Calculated properties

MgHg2Zn3Se6 (Cm) was studied in PBEsol, where its calculated density equals 6.066 g cm⁻³, its mean NN distance equals 2.495 Å, its lattice parameter a equals 21.61 Å, its b-axis length equals 4.116 Å, its lattice constant c equals 6.743 Å and its angle between the a and c axes of the conventional cell equals 90.22 °.
Within r2SCAN, HfNb4 (C2/m) is found to have a calculated density of 9.730 g cm⁻³, a mean NN distance of 2.839 Å, a lattice parameter a of 13.99 Å, a b-axis length of 4.645 Å, a lattice constant c of 2.922 Å and an angle between the a and c axes of the conventional cell of 98.50 °.
Within r2SCAN, AuCuZn4 (C2/m) is found to have a calculated density of 10.30 g cm⁻³, a mean NN distance of 2.624 Å, a lattice parameter a of 8.816 Å, a b-axis length of 3.519 Å, a lattice constant c of 5.729 Å and an angle between the a and c axes of the conventional cell of 108.7 °.
Ag2POF5 (Imm2) was studied in HSE06, where its calculated density equals 3.941 g cm⁻³, its mean NN distance equals 1.754 Å, its b-axis length equals 7.783 Å and its mean P-site bond distance (CN = 6) equals 1.642 Å.
Within PBEsol, MnCoGe (P6_3/mmc) is found to have a calculated density of 8.826 g cm⁻³, a mean NN distance of 2.383 Å, a lattice parameter a of 4.019 Å, a lattice constant c of 5.017 Å and a mean Mn-site bond distance (CN = 14) of 2.619 Å. Measurements on MnCoGe (P63/mmc) find a = 4.087, c = 5.316 Å (hexagonal Ni2In-type, X-ray diffraction).
Within r²SCAN+rVV10, TaVPt2Se8 (P-1) is found to have a calculated density of 7.813 g cm⁻³, a mean NN distance of 2.532 Å, a lattice parameter a of 6.886 Å, a b-axis length of 6.984 Å, a lattice constant c of 7.202 Å and a mean Pt-site bond distance (CN = 6) of 2.525 Å.
CrNb4 (I4/m) was studied in r2SCAN, where its calculated density equals 8.432 g cm⁻³, its mean NN distance equals 2.711 Å, its lattice parameter a equals 7.240 Å, its lattice constant c equals 3.183 Å and its mean Cr-site bond distance (CN = 8) equals 2.711 Å.
Lu2Pt3PdGa2 (P3m1) was studied in r2SCAN, where its calculated density equals 13.62 g cm⁻³, its mean NN distance equals 2.672 Å, its lattice parameter a equals 4.316 Å, its lattice constant c equals 8.927 Å and its mean Lu-site bond distance (CN = 14) equals 3.101 Å.
Within PBEsol, Co4PdFe (Cm) is found to have a calculated density of 9.700 g cm⁻³, a mean NN distance of 2.453 Å, a lattice parameter a of 8.349 Å, a b-axis length of 2.533 Å, a lattice constant c of 7.092 Å and an angle between the a and c axes of the conventional cell of 114.7 °.
Pd5CuCd4 (P4/mmm) was studied in r2SCAN, where its calculated density equals 10.67 g cm⁻³, its mean NN distance equals 2.758 Å, its lattice parameter a equals 3.036 Å, its lattice constant c equals 17.65 Å and its average distance from the Cd site to its first coordination shell equals 2.925 Å.
Zr4TiMg5 (P4/mmm) was studied in r2SCAN, where its calculated density equals 4.185 g cm⁻³, its mean NN distance equals 3.006 Å, its lattice parameter a equals 3.481 Å, its lattice constant c equals 17.49 Å and its average distance from the Mg site to its first coordination shell equals 3.119 Å.
Within r2SCAN, InNi2Al (P4/mmm) is found to have a calculated density of 8.014 g cm⁻³, a mean NN distance of 2.537 Å, a lattice parameter a of 2.928 Å and a mean In-site bond distance (CN = 14) of 2.844 Å.
ZnGaAlSe4 (I-4) was studied in r2SCAN, where its calculated density equals 4.681 g cm⁻³, its mean NN distance equals 2.414 Å, its lattice parameter a equals 5.569 Å, its lattice constant c equals 10.93 Å and its mean Se-site bond distance (CN = 3) equals 2.430 Å.
Within r2SCAN, Ga4Al4Sb5As3 (P3m1) is found to have a calculated density of 4.736 g cm⁻³, a mean NN distance of 2.560 Å, a lattice parameter a of 4.215 Å, a lattice constant c of 27.81 Å and a mean Sb-site bond distance (CN = 4) of 2.630 Å.
MnNi3Cu3 (I4mm) was studied in PBEsol, where its calculated density equals 9.066 g cm⁻³, its mean NN distance equals 2.465 Å, its lattice parameter a equals 2.494 Å, its lattice constant c equals 24.84 Å and its mean Mn-site bond distance (CN = 12) equals 2.542 Å.
Cs3RbLi2BiAs (P3m1) was studied in r2SCAN, where its calculated density equals 3.950 g cm⁻³, its mean NN distance equals 3.363 Å, its lattice parameter a equals 5.250 Å, its lattice constant c equals 13.77 Å and its average distance from the Li site to its first coordination shell equals 3.318 Å.
Within PBEsol, Hf2CoIn (P4/mmm) (spins alternating (110) planes) is found to have a calculated density of 12.19 g cm⁻³ and a mean NN distance of 2.767 Å.
AgH2PO4 (Fdd2) was studied in HSE06, where its calculated density equals 3.896 g cm⁻³, its mean NN distance equals 1.401 Å, its lattice parameter a equals 10.28 Å, its b-axis length equals 10.39 Å, its lattice constant c equals 6.534 Å and its mean Ag-site bond distance (CN = 8) equals 2.705 Å.
NaAgBaCoV2O8 (P3m1) was studied in r2SCAN, where its calculated density equals 4.928 g cm⁻³, its mean NN distance equals 1.894 Å, its lattice parameter a equals 5.587 Å, its lattice constant c equals 6.944 Å and its mean Co-site bond distance (CN = 6) equals 2.028 Å.
Within HSE06+D3, bcc Ar (Im-3m) is found to have a calculated density of 1.529 g cm⁻³, a mean NN distance of 3.834 Å, a lattice parameter a of 4.427 Å and a mean Ar-site bond distance (CN = 8) of 3.834 Å. In the lab, Ar (fcc, Fm-3m) shows a density of 1.771 g/cm³ (0 K).
VPtAl (P63/mmc) was studied in r2SCAN, where its calculated density equals 10.16 g cm⁻³, its mean NN distance equals 2.582 Å, its lattice parameter a equals 4.354 Å, its lattice constant c equals 5.438 Å and its mean V-site bond distance (CN = 14) equals 2.838 Å.
Zr6Zn7 (R-3m) was studied in r2SCAN, where its calculated density equals 7.258 g cm⁻³, its mean NN distance equals 2.733 Å, its lattice parameter a equals 5.277 Å and its average distance from the Zr site to its first coordination shell equals 3.115 Å.
Within r2SCAN, GeSnO4 (C2) (under an applied pressure of 2.5 GPa) is found to have a calculated density of 4.863 g cm⁻³, a mean NN distance of 1.794 Å, a distance from oxygen to the closest atom in its first coordination shell of 1.708 Å, a distance from O to its farthest first-shell neighbor of 2.083 Å and a volume change of -23.34 %.
Sc2NiPd (P4/mmm) was studied in r2SCAN, where its calculated density equals 6.304 g cm⁻³ and its mean NN distance equals 2.789 Å.